C7H9N3O2 (P-1): theory against experiment

### Volume
| source | value | notes |
|---|---|---|
| r2SCAN+rVV10 | 8.94 Å³/atom | calculated |
| measured | 9.45 Å³/atom | 100 K, diffraction |